First-principles data

* HfGeO4 (I41/a): PBE0 calculated least direct gap 7.15 eV
* Heusler Pd2HfAl (Fm-3m): optB86b-vdW lattice constant a 6.384 Å [experiment: a = 6.376 Å (L2_1 Heusler, polycrystal, powder XRD)]
* thiospinel CuV2S4: PBE0 volume 17 Å³ per atom
* LaFe4Sb12 (Im-3): r²SCAN+D3 longitudinal speed of sound 4.68 km/s, transverse speed of sound 2.90 km/s, Debye temperature 337 K [experiment: longitudinal speed of sound = 4.6 km/s (skutterudite, 298 K, 99% dense), transverse speed of sound = 2.71 km/s (skutterudite, 298 K, 99% dense), Debye temperature = 315 K (skutterudite, 298 K, from elastic constants, 99% dense)]
* dolomite CaMg(CO3)2 (R-3): PBE+D3 electronic permittivity 2.78
* inverse spinel cobalt gallate (Imma): PBEsol+U (remark: on the crystal relaxed again in that, with a U of 3.32 eV on Co) electronic permittivity 4.69
* tetragonal dodecacalcium hepta-aluminate (I-4): r²SCAN+rVV10 (remark: the highest polar mode's) TO phonon at Γ 939 cm⁻¹
* rhombohedral trithorium tetranitride (R-3m): r²SCAN+D4 volume 17 Å³ per atom [experiment: volume = 16.94 Å³/atom (diffraction)]